Compound & Symmetry & System & lab value & Theory & Remark & Result \\
\hline
MoHfN$_2$ & No. 187 & - & - & PET-OMat-S (machine-learned potential) & - & V/N 11 Å³ per atom \\
K$_6$Si$_2$O$_7$ & No. 14 & +2.4% uniaxial strain along [010] & unstrained K6Si2O7 (P21/c): volume 17.05 Å³/atom (diffraction) & DFT-PBEsol & - & V/N 17 Å³ per atom \\
BaCd3O4 & Pm-3m & - & - & DFT-PBEsol & - & mean density of states in a window of roughly ±0.2 eV centred on E$_F$ 0.149 states/eV per atom \\
cubic Sn$_3$Y & - & -3.6% uniaxial strain along [111], other dimensions held & - & DFT-r2SCAN & doubtful & mean density of states in a window of roughly ±0.2 eV centred on E$_F$ 0.451 states/eV per atom \\
wurtzite CdTe & P63mc & started as wurtzite & CdTe (F-43m): formation enthalpy -99.6 kJ/mol, or -0.516 eV/atom (298 K) & r2SCAN+D3(BJ) & - & heat of formation -0.5 eV/atom \\
η2-AlCu & C2/m & - & volume 14.03 Å³/atom (diffraction) & DFT-r2SCAN & - & V/N 14 Å³ per atom \\
Li8SnO6 & R-3 & - & - & WC & - & calculated energy gap 4.0 eV \\
CaHgF4 & Cmmm & - & - & DFT-r2SCAN & doubtful: it includes the strain energy of another functional's geometry & heat of formation -2.9 eV/atom \\
In$_3$Mg$_3$Si$_2$ & No. 6 & -3.6% biaxial strain in the (001) plane & - & PET-MAD-S 1.6 (machine-learned potential) & - & V/N 22 Å³ per atom \\
Ge$_5$Sn$_7$ & No. 156 & - & - & DFT-PBE & - & crystallographic density D$_x$ 5.282 g/cm3; average nearest-neighbor distance 2.689 angstrom; lattice constant a 4.451 angstrom; unit-cell parameter c 21.88 angstrom; average distance from the Sn site to its 4 nearest neighbors 2.773 angstrom \\
Pr$_2$O$_2$Se & No. 164 & - & volume 19.66 Å³/atom (diffraction) & SevenNet-l3i5 (machine-learned potential) & - & V/N 20 Å³ per atom \\
Ni2CuSn & P-6m2 & - & - & RPBE & - & heat of formation 0.1 eV/atom \\
WSeS & No. 8 & -2% biaxial strain in the (001) plane & - & PBE+D3(BJ) & - & lattice constant a 5.462 angstrom; b-axis lattice constant 9.454 angstrom; unit-cell parameter c 6.563 angstrom; crystallographic density D$_x$ 8.986 g/cm3; average nearest-neighbor distance 2.436 angstrom; shortest center-to-vertex distance in the S coordination polyhedron 2.388 angstrom \\
CdBa$_2$B$_6$O$_{12}$ & No. 148 & +1.5% shear strain between [1-100] and [0001] & - & DFT-PBE & - & average nearest-neighbor distance 1.544 angstrom; shortest center-to-vertex distance in the Ba coordination polyhedron 2.796 angstrom; distance from barium to the furthest atom in its first coordination sphere 3.014 angstrom \\
ZrSi5N8 & R-3m & - & - & GFN1-xTB (tight binding) & without LO-TO splitting & highest Γ-point phonon frequency 756 cm^-1 \\
ordered Sn$_{0.5}$GeSi$_{1.5}$N$_4$ & No. 5 & - & - & WC & doubtful & hole effective mass (harmonic mean over directions) 1.311 m_e \\
CaCd2As2 & P-3m1 & +3% biaxial strain in the (0001) plane, other dimensions held & - & DFT-PBE & - & average nearest-neighbor distance 2.871 angstrom; shortest center-to-vertex distance in the Ca coordination polyhedron 3.156 angstrom; distance from calcium to the furthest atom in its first coordination sphere 3.156 angstrom \\
Rb2WCl6 & Fm-3m & at 1.5 GPa & - & DFT-r2SCAN & - & mean density of states in a window of roughly ±0.2 eV centred on E$_F$ 1.133 states/eV per atom \\
Nb$_2$HfCN$_2$ & No. 156 & -1.5% biaxial strain in the (0001) plane & - & DFT (LDA) & - & mean density of states in a window of roughly ±0.2 eV centred on E$_F$ 0.403 states/eV per atom; strain energy per atom 7.410 meV per atom; average in-plane stress (tensile positive) -6.759 GPa \\
HfLi$_8$O$_6$ & No. 148 & +3.6% biaxial strain in the (0001) plane & - & HSE06@PBE & - & calculated minimum vertical band gap 6.842 eV \\
Fe$_4$CrLi$_5$O$_{10}$ & No. 166 & - & - & PBE+U & - & maximum local spin moment 4.280 μB \\
MnZnSeTe & No. 6 & - & - & DFT-PBEsol & - & average distance from the Zn site to its 6 nearest neighbors 2.754 angstrom \\
AlB$_3$N$_4$ & No. 160 & at 1.5 GPa & - & DFT-PBE & - & electron effective mass 0.46 m_e \\
ZnHgCdSe$_3$ & No. 156 & - & - & mBJ & - & hole effective mass (harmonic mean over directions) 0.314 m_e \\